Simulation summary

HSE06 hybrid DFT run on Y₂NiN₂ in I4/mmm finished: calculated band gap = 0.0 eV
r2SCAN meta-GGA run on TiNiRhSn in I4̄m2 finished: V/N = 15 A^3/atom
r2SCAN meta-GGA run on BiGaO4 in Cmmm finished: occupation n_4p per Ga atom = 0.7, Ga 4p-band center vs. E_F (occupied states) = -3.63 eV, occupation n_2p per O atom = 4.9, O 2p-band center vs. E_F (occupied states) = -2.46 eV
r2SCAN meta-GGA run on Th2BeC2 in I4/mmm finished: occupation n_6d per Th atom = 2.4, occupation n_5f per Th atom = 0.5, Th 5f-band center vs. E_F (occupied states) = -1.90 eV, occupation n_2p per C atom = 3.1, C 2p-band center vs. E_F (occupied states) = -2.58 eV
r2SCAN+U run on CaZnCo₂F₈ in Cmmm finished: Pugh's ratio B/G = 3.35, v_l = 5.89 km/s, transverse elastic wave velocity v_t = 2.72 km/s, average sound velocity = 3.06 km/s, characteristic Debye temperature Θ = 392 K, minimum lattice thermal conductivity = 1.2 W m-1 K-1
HSE06 hybrid DFT run on KDyMgBr6 in P-31c (remark: 4f levels left out) finished: calculated direct band gap = 5.61 eV
r2SCAN meta-GGA run on CaNi4P2 in R-3m finished: bulk resistivity times mean free path along the axis where the product is largest = 73.5 ×10⁻¹⁶ Ω m², transport spin polarization = 0.0 %
r2SCAN+U run on Na₄NiSeO₆ in C2 finished: average Bader volume of Na = 7.6 Å3, average Bader volume of Ni = 9.7 Å3, average Bader volume of Se = 6.8 Å3, average Bader volume of O = 13.5 Å3
r2SCAN+U run on La₂CoMnO₆ in C2/m finished: total magnetic moment per atom = 0.6 Bohr magnetons per atom; vs measured: La2CoMnO6 (P21/c): saturation moment per atom = 0.568 μB (powder, 5 K, vibrating-sample magnetometry at 5 T)
r2SCAN meta-GGA run on TaV₃Mo₆ in P1̄ finished: average QTAIM charge of Ta = 0.27 e, average QTAIM charge of V = 0.58 e, average QTAIM charge of Mo = -0.33 e
r2SCAN+rVV10 run on InGa₃Sb₄ in P4̄3m finished: average QTAIM charge of In = 0.48 e, average QTAIM charge of Ga = 0.38 e, average QTAIM charge of Sb = -0.41 e
r2SCAN meta-GGA run on TaMnSi in Pnma finished: average QTAIM charge of Ta = 1.08 e, average QTAIM charge of Mn = 0.07 e, average QTAIM charge of Si = -1.15 e
r2SCAN meta-GGA run on Fr₂TlCuF₆ in Fm3̄m finished: unsigned on-site spin magnetic moment (Cu, w/ SOC) = 1.14 Bohr magnetons
r2SCAN+rVV10 run on C₂₀H₂₀CuN₁₀O₈ in P1̄ finished: first-neighbor distance r(O–H) = 1.00 angstrom, first-neighbor distance r(N–H) = 1.03 angstrom, first-neighbor distance r(C–H) = 1.07 angstrom, first-neighbor distance r(C–N) = 1.16 angstrom, first-neighbor distance r(O–N) = 1.24 angstrom, first-neighbor distance r(C–O) = 1.35 angstrom
r2SCAN meta-GGA run on Nb₆Mo₅Zn in Immm finished: average Bader volume of Nb = 15.3 Å3, average Bader volume of Mo = 18.5 Å3, average Bader volume of Zn = 15.2 Å3
r2SCAN + spin-orbit coupling run on Sr₂RuIrO₆ in R3̄ finished: orbital contribution to the Ru magnetic moment with spins oriented along the c axis = 0.029 Bohr magnetons, orbital contribution to the Ir magnetic moment with spins oriented along the c axis = 0.044 Bohr magnetons, orbital contribution to the O magnetic moment with spins oriented along the c axis = 0.004 Bohr magnetons, m_L(Ru) with spins along the a direction = 0.032 Bohr magnetons, m_L(Ir) with spins along the a direction = 0.062 Bohr magnetons, m_L(O) with spins along the a direction = 0.007 Bohr magnetons